First-principles data

[rev-vdW-DF2] TiTe₃ (titanium tritelluride) in Cmcm: magnetic moment = 0.00 Bohr magnetons per atom
[r2SCAN+rVV10] AgHgBr3 in Cm: formation energy from the elements = -0.46 eV per atom
[r2SCAN] CeSn₃ in Pm3̄m: density = 7.75 g/cm³, cohesion energy = 3.97 eV per atom, D(EF) = 0.762 per eV per atom
[r2SCAN] VFeBC in Cmcm: magnetic moment = 0.37 Bohr magnetons per atom
[r2SCAN+U] Cr₂VWO₈ in C2/m: formation energy from the elements = -2.34 eV per atom
[r2SCAN+rVV10] CsGdSnS4 in P21: density = 4.36 g/cm³, energy relative to competing phases = 16 meV atom⁻¹, cohesion energy = 4.43 eV per atom
[r2SCAN+rVV10] ikunolite (Bi4S3) in R-3m: magnetic moment = 0.00 Bohr magnetons per atom
[vdW-DF-cx] KCaBiI6 in R3: magnetic moment = 0.00 Bohr magnetons per atom
[r2SCAN] IrPtCu₂Zn₄ in P4/mmm: formation energy from the elements = -0.32 eV per atom
[r2SCAN+rVV10] CsTlAg₂Se₂ in P4mm: mean atomic volume = 28.1 Å^3/atom
[PBE] ZrPdSb in Pnma: magnetic moment = 0.00 Bohr magnetons per atom
[PBEsol+U+V (U and V by linear response)] Ni₂PtO₄ in Cmmm, element: Ni: PBEsol+U+V max. site moment = 1.70 μ_B
[r2SCAN] BaAu₂SnSe₄ in I222: magnetic moment = 0.00 Bohr magnetons per atom
[r2SCAN+rVV10] Tl₂CuTaSe₄ in Fddd: mean atomic volume = 27.9 Å^3/atom
[r2SCAN] Ag₂PdCl₅ in P1̄: density = 4.41 g/cm³, energy relative to competing phases = -3 meV atom⁻¹, cohesion energy = 2.68 eV per atom
[r2SCAN] BaPb₂O₄ in C2/m: magnetic moment = 0.00 Bohr magnetons per atom
[PBE against the same structure] ZrOS (zirconium oxide sulfide) in R3̄m, compare: structure: PBE energy relative to the lower-energy structure reported in the trial = 57 meV atom⁻¹
[a fit to the RPA's screening (on r2SCAN's bands)] CsZn₄P₃ in P4/mmm: screening parameter = 1.24 Å⁻¹
[r2SCAN+rVV10] NaTl₂InF₆ in Fm3̄m: shear modulus of elasticity = 25 GPa, E = 65 GPa
[r2SCAN] Sc₂TiBe₃ in P6₃/mmc: density = 3.08 g/cm³, energy relative to competing phases = 189 meV atom⁻¹, cohesion energy = 4.00 eV per atom, D(EF) = 0.86 per eV per atom
[r2SCAN] Mn₂Fe₂Se₅ in C2: maximum local moment m_max = 4.13 μ_B, spontaneous magnetization = 0.00 T, energy gain of the FM state over the most stable alternative spin configuration = -341 meV per magnetic atom
[r2SCAN+U] LiCo2TeO6 in R3 (remark: the magnetic order is undecided): magnetic moment = 0.30 Bohr magnetons per atom
[r2SCAN+U] V₃O₅ (trivanadium pentoxide) in P2₁/c: mean atomic volume = 11.2 Å^3/atom [measured: volume = 10.41 Å³/atom (diffraction)]
[PBE] U₃P₃S in R3c, species: ice, start: crystal (remark: the crystal is unstable): exothermicity of the reaction with ice = 1.23 eV per molecule
[r2SCAN] NaCu₃Mn₄O₁₂ in Im3̄: maximum local moment m_max = 2.39 μ_B, spontaneous magnetization = 0.64 T, magnitude of the spin polarization at the Fermi level = 100 %, energy gain of the FM state over the most stable alternative spin configuration = 12 meV per magnetic atom
[r2SCAN] CrMnRuIn in F-43m: formation energy from the elements = -0.07 eV per atom
[PBE0] BaWO₄ (barium tungsten oxide) in I4̄: formation energy from the elements = -2.54 eV per atom [measured: BaWO4 (I41/a): formation enthalpy = -402 kcal/mol (298 K)]
[r2SCAN] Sr3Mn2Sb2Te2 in R-3m: formation energy from the elements = -1.28 eV per atom
[HSE06] cobaltite (cobalt arsenide sulfide): theoretical smallest direct gap = 2.11 eV
[PBE] BaCa₂FeTe₄I in I4/mcm: maximum local moment m_max = 3.30 μ_B, spontaneous magnetization = 0.00 T, energy gain of the FM state over the most stable alternative spin configuration = -111 meV per magnetic atom
[r2SCAN+rVV10] CdZnCl₄ in C2/m: mean atomic volume = 24.6 Å^3/atom
[PBEsol] EuBO₃ (europium(III) borate) in P2₁2₁2₁: Hubbard-I promotion energy of an f electron into empty conduction states = 8.4 eV